Calculated properties

GGA-PBEsol run on LiAg2Ge (Fm-3m, no. 225) finished: cell volume per atom = 15.6 Å³ per atom [expt.: volume 15.82 Å³/atom (diffraction)]
r²SCAN run on rock-salt ZrN (Fm-3m), -3% biaxial strain in the (001) plane finished: mean density of states in a window of roughly ±0.2 eV centred on EF = 0.308 states/eV per atom, mean Fermi velocity ⟨vF⟩ = 10.63 10⁵ m/s, direction-averaged Drude plasma frequency = 9.248 eV, ωp (basal plane) = 9.417 eV, c-axis Drude plasma frequency = 8.900 eV, mean ρ0 × λ over crystal directions = 6.457 10⁻¹⁶ Ω m² [expt.: ZrN (Fm-3m): plasma energy 8.07 eV (at room temperature, by spectroscopic ellipsometry, on an epitaxial film), plasma energy 8.08 eV (film, Drude-Lorentz fit to a published dielectric function)]
GGA-PBE run on CaMgS2 (P4/mmm, no. 123) finished: isotropic shear modulus μ (Hill approximation) = 43.03 GPa, Young's modulus E in the Hill approximation = 105.2 GPa, frequency of the highest optical mode at Γ in the computed cell = 308.3 cm-1, ΔE_mix vs. Fm-3m CaS and Fm-3m MgS = 71.37 meV per atom, Poisson's ratio (Voigt–Reuss–Hill average) = 0.223, polycrystalline P-wave velocity = 6.859 km/s
PET-OMat-S (machine-learned potential) run on HfTaC2 (P4/mmm, no. 123), superlattice, 1/1 stacking finished: ΔEf = -0.85 eV/atom
MACE-MPA-0 (machine-learned potential) run on W2Nb (P-3m1), on the lattice of W2Mo (remark: without LO-TO splitting) finished: highest-frequency Γ mode without LO–TO splitting = 265 cm-1
GGA-PBEsol run on rutile GeO2 (P42/mnm) finished: single-crystal elastic constant C33 = 534.3 GPa, single-crystal elastic constant C44 = 140.9 GPa, Poisson's ratio (Voigt–Reuss–Hill average) = 0.260, polycrystalline P-wave velocity = 8.113 km/s, polycrystalline transverse sound velocity = 4.623 km/s, Debye temperature derived from elastic moduli = 723.9 K [expt.: C33 599.4 GPa (single crystal, ultrasonics), C44 161.5 GPa (rutile structure, 298 K), Poisson's ratio 0.256 (rutile, 293 K, Hill average of single-crystal elastic constants, ultrasonic pulse), longitudinal speed of sound 8.56 km/s (rutile, 298 K), transverse speed of sound 4.902 km/s (rutile, 293 K, Hill average of single-crystal elastic constants, ultrasonic pulse), Debye temperature 870 K (tetragonal)]
GGA-PBEsol run on GeSi3 (Fmm2) finished: isotropic shear modulus μ (Hill approximation) = 43.48 GPa, Young's modulus E in the Hill approximation = 110.4 GPa, Poisson's ratio (Voigt–Reuss–Hill average) = 0.269, Vickers hardness (empirical model) = 6.565 GPa, polycrystalline P-wave velocity = 6.789 km/s, polycrystalline transverse sound velocity = 3.814 km/s
r²SCAN run on AlB2-type LuB2 finished: mean density of states in a window of roughly ±0.2 eV centred on EF = 0.261 states/eV per atom, mean Fermi velocity ⟨vF⟩ = 7.274 10⁵ m/s, direction-averaged Drude plasma frequency = 5.829 eV, ωp (basal plane) = 5.910 eV, c-axis Drude plasma frequency = 5.664 eV, mean ρ0 × λ over crystal directions = 11.02 10⁻¹⁶ Ω m²
GFN1-xTB (tight binding) run on B1 PbSe, -2.4% biaxial strain parallel to (001) finished: energy relative to the unstrained structure = 28.83 meV per atom, mean in-plane stress (negative in compression) = -7.862 GPa
GGA-PBEsol run on half-Heusler ScAuSn (F-43m, no. 216), pressure: 0.5 GPa finished: cell volume per atom = 21.9 Å³ per atom [expt.: ScAuSn (F-43m) at ambient pressure: volume 22.04 Å³/atom (diffraction)]
optB88-vdW run on blue gold (AuIn2), pressure: 2 GPa finished: cell volume per atom = 24.3 Å³ per atom [expt.: AuIn2 (Fm-3m) at ambient pressure: volume 22.91 Å³/atom (diffraction)]
GGA-PBEsol run on Zr2HfCN2 (I4/mmm, no. 139) finished: minimum optical phonon frequency ω_min at the Γ point (imaginary modes negative) = 158.9 cm-1, ab-plane electron-phonon resistivity at 300 K = 11.60 uOhm cm, c-axis resistivity due to electron-phonon scattering at 300 K = 14.50 uOhm cm, electron-phonon coupling strength λ = 0.484, electron mean free path (EMFP) at 300 K = 8.479 nm